PBE predicts that SnSiO$_4$ (P2) has a harmonic mean of the directional hole effective masses of 4.445 m_e. PBEsol gives PtZnOSe (R3m) a N(E) within ~0.2 eV of E$_F$ of 0.398 states/eV per atom and an average Fermi velocity of 5.698 10⁵ m/s. MACE-MPA-0 (machine-learned potential) gives In$_5$GaPAs$_5$ (P3m1) a bulk elastic modulus of 54 GPa. PBE+D3(BJ) predicts that WMoS2Te2 (P-6m2) has a mean atomic volume of 20 Å³/atom. GFN1-xTB (tight binding) gives GeC$_3$Si$_6$ (Cm) (+1% biaxial strain in the (001) plane) a N(E) within ~0.2 eV of E$_F$ of 0.047 states/eV per atom, a strain energy E$_s$ of 2.190 meV per atom and a ⟨σ$_∥$⟩ (tension positive) of 2.284 GPa. PBEsol predicts that Co$_2$NiSn (Fm$\bar{3}$m) has a lowest ω$_{opt}$(Γ) (< 0 if imaginary) of 162.0 cm⁻¹. PBEsol gives CsAlSe2 (Fd-3m) a polycrystalline Poisson's ratio ν (Hill average) of 0.403, a longitudinal sound velocity v$_l$ (polycrystalline) of 3.363 km s⁻¹, a polycrystalline transverse sound velocity of 1.355 km s⁻¹ and a θ$_D$ from elastic constants of 135.7 K. LAK predicts that vacancy-ordered double perovskite K2TiCl6 (Fm-3m) (remark: doubtful: it includes the strain energy of another functional's geometry) has a formation energy per atom of -2.1 eV atom⁻¹. Experiment gives K2TiCl6 (Fm-3m) a formation enthalpy of -1747 kJ/mol. r2SCAN+rVV10 gives 2H-WSe$_2$ (P6$_3$/mmc) a lowest ω$_{opt}$(Γ) (< 0 if imaginary) of 21.70 cm⁻¹. PBEsol gives L12 Ni$_3$Mn a N(E) within ~0.2 eV of E$_F$ of 1.051 states/eV per atom, a spin polarization near E$_F$ of 3.77 % and a maximum local spin moment of 3.243 μ_B. Measurements on Ni3Mn (Pm-3m) find an ordered moment of 3.5 μB (for Mn, roughly). LDA predicts that alpha-GeTe (R3m) (+1.5% biaxial strain in the (0001) plane) has a lowest ω$_{opt}$(Γ) (< 0 if imaginary) of 49.10 cm⁻¹. Stillinger-Weber (force field) predicts that Cd2SeS (P-4m2) (-0.75% biaxial strain in the (001) plane) has a lowest ω$_{opt}$(Γ) (< 0 if imaginary) of 118.6 cm⁻¹.